DFT results

Crystal & Space group & Case & Method & Remark & Calculated energy gap [eV] & measured \\
\hline
V5Ru4Ir & P4/mmm & - & BLYP & - & 0.00 & - \\
Y$_{2}$ZnIn & Amm2 & - & HSE06 & - & 0.00 & - \\
C$_{16}$H$_{48}$Ge$_{4}$Ga$_{2}$P$_{2}$ & P$\bar{1}$ & - & DD-r2SCANH & - & 6.78 & - \\
C8H26Al2N4 & P-1 & at 4.5 GPa & evGW@r2SCAN & - & 6.72 & - \\
stannite Cu2ZnGeSe4 & I-42m & -1% biaxial strain in the (100) plane & HSE06 & - & 0.87 & unstrained Cu2ZnGeSe4 (tetragonal): band gap = 1.63 eV \\
Ru$_{2}$CoNi$_{2}$Al$_{3}$ & R3m & - & HSEsol & - & 0.00 & - \\
La$_{6}$Co$_{2}$Pd & P$\bar{3}$1m & P$\bar{3}$1m chemical order, 33% hetero-pairs & r2SCAN & - & 0.00 & - \\
H$_{4}$Hg$_{2}$N$_{2}$BrCl & Pmm2 & (001) biaxial strain, ε = -2.4% & DD-r2SCANH & - & 4.52 & - \\
C10H18Br2N4S2Sn & P-1 & at 2 GPa & TASK & - & 4.24 & - \\
Sc$_{2}$Se$_{2}$Te & Immm & +1% equibiaxial strain in (001), other strain components zero & r2SCAN0 & - & 2.46 & - \\
ordered Sn$_{0.5}$Si$_{0.5}$N & Ima2 & external pressure of 20 GPa & HSE06 & - & 0.21 & - \\
MgCoNi$_{3}$O$_{8}$ & R$\bar{3}$m & (11$\bar{2}$0) biaxial strain, ε = +3% & HISS & - & 0.00 & - \\
ordered MgS$_{0.5}$Se$_{0.5}$ & Pmmn & - & LDA & - & 1.76 & - \\
TaTiCo$_{10}$ & Pmmm & - & r2SCAN & doubtful & 0.00 & - \\
Co$_{2}$Ag$_{2}$Ir$_{3}$ & Cm & (001) biaxial strain, ε = +0.8% & HSE06 & doubtful: it relaxed to a cell whose proportions differ from the given one's by over 8% & 0.00 & - \\
LaYNi$_{4}$Ga$_{2}$ & P$\bar{6}$m2 & (0001) biaxial strain, ε = +2.4% & HSE06 & - & 0.00 & - \\
In$_{2}$Ga$_{2}$BAs$_{5}$ & I$\bar{4}$m2 & - & HSE12 & - & 0.88 & - \\
Li7Mg5Ni4Ag2 & Cm & +1% biaxial strain in the (001) plane & HSEsol & - & 0.00 & - \\
D019 Ti$_{3}$In & P6$_{3}$/mmc & [1$\bar{1}$00] axis strained uniaxially by +1% & r2SCAN & - & 0.00 & - \\
SrCuO2 & Cmcm & -3.6% uniaxial strain along [001], other dimensions held & PBEsol & - & 0.00 & SrCuO2 (Cmcm): optical gap = 1.42 eV (roughly, for light polarised along the Cu–O chains, at 300 K, by optical absorption and photoreflectance, on a single crystal) \\
Mg$_{2}$Zn$_{2}$S$_{3}$Se & P3m1 & - & HSE03 & - & 2.81 & - \\
ordered TaW$_{0.8}$Mo$_{0.2}$ & P4/mmm & [110] axis strained uniaxially by -1.5% & r2SCAN+SOC & - & 0.00 & - \\
HfTa$_{2}$VC$_{3}$ & R3m & (0001) biaxial strain, ε = +1% & BEEF-vdW & - & 0.00 & - \\
Ir$_{12}$FeCo$_{2}$ & I4/m & - & PBEsol+DMFT & - & 0.00 & - \\